First-principles data

Ti5HfN6 (P-1, triclinic) (-2.4% biaxial strain in the (100) plane) was studied in r2SCAN meta-GGA, where its density of states within about 0.4 eV of the Fermi level equals 0.375 states/eV per atom, its energy relative to the unstrained cell equals 25.75 meV/atom and its mean in-plane stress, positive in tension equals -18.78 GPa.
Within r²SCAN+D3(BJ), Ga2In4N3As3 (Cm, monoclinic) is found to have a density of states within about 0.4 eV of the Fermi level of 0.134 states/eV per atom.
Within DFT (PBE), RuSrO3 (C2/m, monoclinic) (+1% biaxial strain in the (100) plane) is found to have a density of states within about 0.4 eV of the Fermi level of 0.622 states/eV per atom, an energy relative to the unstrained cell of 0.340 meV/atom and a mean in-plane stress, positive in tension of 0.489 GPa.
Within rVV10, PdSe2 (Pa-3, cubic) (started as pyrite) is found to have a density of states within about 0.4 eV of the Fermi level of 0.589 states/eV per atom, a shear modulus (Hill average) of 17.02 GPa, a Young's modulus (Hill average) of 47.77 GPa, an elastic constant C11 of 97.37 GPa, an elastic constant C12 of 75.25 GPa and an elastic constant C44 of 22.71 GPa.
Within DFT-LDA, Sn2Si4C5Ge (Pm, monoclinic) (+2.4% uniaxial strain along [100], other dimensions held) is found to have a density of states within about 0.4 eV of the Fermi level of 0.104 states/eV per atom.
Within DFT (PBE), Mg10InPb (P-62m) is found to have a density of states within about 0.4 eV of the Fermi level of 0.430 states/eV per atom.
Within LAK, ordered Si3.5Ge1.5C2 (Imm2, orthorhombic) is found to have a density of states within about 0.4 eV of the Fermi level of 0.148 states/eV per atom.
Within vdW-DF, La2YTi3O9 (P-3m1) (at 4 GPa) is found to have a density of states within about 0.4 eV of the Fermi level of 0.425 states/eV per atom.
Within r2SCAN meta-GGA, Sb3AlB2P6 (P31m, trigonal) is found to have a density of states within about 0.4 eV of the Fermi level of 0.189 states/eV per atom.
Within DFT (PBEsol), MnPtSb (I-4m2, tetragonal) (remark: not the ground state) is found to have a density of states within about 0.4 eV of the Fermi level of 0.485 states/eV per atom and a largest spin moment on one atom of 3.883 μB. As measured, MnPtSb (F-43m) has an ordered moment of 4.02 μB (for Mn, XMCD sum rules).
PdMnGe (P-62m, hexagonal) (spins ferromagnetic) was studied in WC, where its density of states within about 0.4 eV of the Fermi level equals 0.419 states/eV per atom, its spin polarisation near the Fermi level equals -37.98 % and its largest spin moment on one atom equals 3.615 μB.
Within DFT (PBEsol), V2Ti4HfN7 (R3m, rhombohedral) (-1.5% biaxial strain in the (0001) plane) is found to have a density of states within about 0.4 eV of the Fermi level of 0.480 states/eV per atom, an energy relative to the unstrained cell of 7.086 meV/atom and a mean in-plane stress, positive in tension of -8.260 GPa.